Simulation summary

- ordered InSe0.5S0.5 [No. 31], biaxially strained by +1.6% in the (001) plane: GW (G0W0@PBE) calculated minimum direct band gap 2.219 eV
- brannerite-type ZnV2O6 [No. 12]: HSE06 calculated minimum direct band gap 3.630 eV [experiment: smallest direct gap 2.6 eV (powder, diffuse reflectance)]
- SrMg4Al [No. 187]: SevenNet-l3i5 (machine-learned potential) Voigt–Reuss–Hill shear modulus 8.96 GPa, Hill Young's modulus EH 24.55 GPa, stiffness matrix element C11 42.25 GPa, stiffness matrix element C12 30.35 GPa, stiffness matrix element C13 21.35 GPa, stiffness matrix element C33 52.54 GPa
- CaNaO2 [No. 123]: SevenNet-0 (machine-learned potential) average volume per atom 14 Å³/atom
- MgZn2S3 [No. 156]: HSE06@PBE calculated minimum direct band gap 3.534 eV
- AgCuNiSn [No. 31]: MACE-MPA-0 (machine-learned potential) average volume per atom 15 Å³/atom
- ordered Mg0.4Hg0.6S [No. 44]: PBEsol electron effective mass m* 0.11 m₀
- orthorhombic Ba2LaCu3O7, biaxially strained by +0.8% in the (001) plane: PBEsol (remark: doubtful) electronic density of states near the Fermi level (within about 0.4 eV) 0.370 states/eV per atom
- Fe3Pt3PdNi5 [No. 6], under uniaxial strain of +1% in the [100] direction: PBE distance from Fe to its farthest first-shell neighbor 2.851 angstrom, average transverse strain -0.316 %
- CdZn5O6 [No. 8]: PET-MAD-S 1.6 (machine-learned potential) average volume per atom 12 Å³/atom
- Hf3SnO8 [No. 10], at 3 gigapascals: mBJ direction-averaged hole mass mh (harmonic mean) 2.093 m₀
- SnPtSSe3 [No. 156]: optB88-vdW (remark: doubtful: the gap is so narrow that the bands may be crossed or inverted) calculated band gap 0.1 eV
- NaTaSO2 [No. 123], biaxially strained by -2% in the (110) plane: r²SCAN average volume per atom 15 Å³/atom
- Ba2LaNbO6 [C2/m], -1% biaxial strain in the (001) plane: PBEsol a-axis length 10.37 angstrom, length of lattice vector b 5.994 angstrom, c-axis length 6.164 angstrom, mass per unit volume 6.339 g/cm^3, average nearest-neighbor distance 2.175 angstrom, minimum first-shell coordination distance d_min of Ba 2.706 angstrom
- Ti2CN [No. 166], under uniaxial strain of -1.2% in the [1-100] direction: GFN1-xTB (tight binding) energy relative to the unstrained structure 1.283 meV atom⁻¹, stress along the uniaxial loading direction (positive for tension) -3.909 GPa
- Zr2NTe [No. 25], biaxially strained by +3% in the (100) plane: RPBE electronic density of states near the Fermi level (within about 0.2 eV) 0.804 states/eV per atom, energy relative to the unstrained structure 23.90 meV atom⁻¹, mean biaxial stress (tension positive) 5.191 GPa